1. intermetallic TaMoZn4 (#216): revTPSS average DOS within approximately ±0.2 eV of the Fermi level 0.416 states/eV per atom
2. AsFe3Ni3Sb2 (#174): optB88-vdW (remark: not the ground state) average DOS within approximately ±0.2 eV of the Fermi level 0.832 states/eV per atom, spin polarization P close to the Fermi level -38.00 %, largest on-site spin moment 2.381 μB
3. intermetallic BaYZn4 (#71), cell parameters taken from CaYZn4: HISS average DOS within approximately ±0.2 eV of the Fermi level 0.550 states/eV per atom
4. intermetallic CuAg8 (#139): hybrid DFT (HSE06) (remark: doubtful) average DOS within approximately ±0.2 eV of the Fermi level 0.223 states/eV per atom
5. scandium indium telluride (Sc2InTe) (#160): DFT (LDA) average DOS within approximately ±0.2 eV of the Fermi level 0.789 states/eV per atom
6. Se2TaTe2Zr (#156): DFT (LDA) average DOS within approximately ±0.2 eV of the Fermi level 0.529 states/eV per atom
7. Ti4SnPN2 (P-6m2): DFT (r2SCAN) average DOS within approximately ±0.2 eV of the Fermi level 0.528 states/eV per atom
8. intermetallic AuIn2 (#140): sX-LDA average DOS within approximately ±0.2 eV of the Fermi level 0.300 states/eV per atom
9. platinum, under uniaxial strain of +1% in the [111] direction: SCAN+rVV10 average DOS within approximately ±0.2 eV of the Fermi level 1.607 states/eV per atom, average Fermi velocity 4.700 10⁵ m/s, Drude plasma energy ħω_p averaged over directions 9.390 eV, in-plane Drude plasma frequency 9.505 eV, free-carrier plasma energy in the c direction 9.154 eV, bulk resistivity × MFP, directional mean 3.457 10⁻¹⁶ Ω m² [observed: unstrained Pt (Fm-3m): plasma energy = 5.1 eV, plasma energy = 5.15 eV (Drude fit by eye to infrared optical constants)]
10. niobium monophosphide (#62), cell parameters taken from WP: DFT (r2SCAN) average DOS within approximately ±0.2 eV of the Fermi level 0.333 states/eV per atom
11. intermetallic Mo2Ru3Ni (#187), +4.5% [11-20]/[1-100] shear strain: DFT (r2SCAN) average DOS within approximately ±0.2 eV of the Fermi level 0.989 states/eV per atom, spin polarization P close to the Fermi level -14.83 %, largest on-site spin moment 0.636 μB
12. Sc6CuP2 (P-62m): r2SCAN+D3(BJ)-ATM average DOS within approximately ±0.2 eV of the Fermi level 0.618 states/eV per atom, spin polarization P close to the Fermi level 38.99 %, largest on-site spin moment 0.643 μB
13. intermetallic Au2NiIn (#139): DFT-PBEsol average DOS within approximately ±0.2 eV of the Fermi level 0.479 states/eV per atom, average Fermi velocity 7.824 10⁵ m/s, Drude plasma energy ħω_p averaged over directions 7.084 eV, in-plane Drude plasma frequency 7.027 eV, free-carrier plasma energy in the c direction 7.194 eV, bulk resistivity × MFP, directional mean 7.946 10⁻¹⁶ Ω m²
14. strontium yttrium silicide (SrYSi) (#139), cell parameters taken from SrYGa: DFT (LDA) average DOS within approximately ±0.2 eV of the Fermi level 0.950 states/eV per atom
15. hafnium titanium nitride (HfTiN) (#129): DFT (r2SCAN) average DOS within approximately ±0.2 eV of the Fermi level 0.490 states/eV per atom, Drude plasma energy ħω_p averaged over directions 4.566 eV, in-plane Drude plasma frequency 5.421 eV, free-carrier plasma energy in the c direction 1.941 eV, bulk resistivity × MFP, directional mean 12.84 10⁻¹⁶ Ω m², ab-plane ρ × λ 9.296 10⁻¹⁶ Ω m²
16. intermetallic Ti2Cr (#63), -1% equibiaxial strain in (001): DFT (r2SCAN) average DOS within approximately ±0.2 eV of the Fermi level 1.245 states/eV per atom, elastic strain energy 1.834 meV per atom, average in-plane stress (σxx + σyy)/2 (tensile > 0) -2.235 GPa
17. intermetallic Ti2Ru3RhAl2 (#123): DFT (LDA) average DOS within approximately ±0.2 eV of the Fermi level 0.301 states/eV per atom
18. barium palladium telluride (BaPdTe2) (#119): SCAN+rVV10 average DOS within approximately ±0.2 eV of the Fermi level 0.376 states/eV per atom, average Fermi velocity 4.848 10⁵ m/s
19. intermetallic Ti2Pb (#63): MS-PBEl average DOS within approximately ±0.2 eV of the Fermi level 1.199 states/eV per atom
20. tantalum tungsten nitride (Ta3W3N4) (#99): v2-sregTM average DOS within approximately ±0.2 eV of the Fermi level 0.278 states/eV per atom
21. V2CGe (R3m): hybrid DFT (HSE06) average DOS within approximately ±0.2 eV of the Fermi level 0.451 states/eV per atom, average Fermi velocity 3.113 10⁵ m/s
22. intermetallic Pt5Pd (#65), +3% [001]/[100] shear strain: r2SCAN+D3(BJ) average DOS within approximately ±0.2 eV of the Fermi level 1.649 states/eV per atom, elastic strain energy 3.052 meV per atom, shearing stress 2.290 GPa
23. MoSSe3Ti (#156), +1.6% equibiaxial strain in (0001): vdW-DF-cx average DOS within approximately ±0.2 eV of the Fermi level 0.391 states/eV per atom
24. Ag2HgPbTe4 (I-42m): HSEsol average DOS within approximately ±0.2 eV of the Fermi level 0.070 states/eV per atom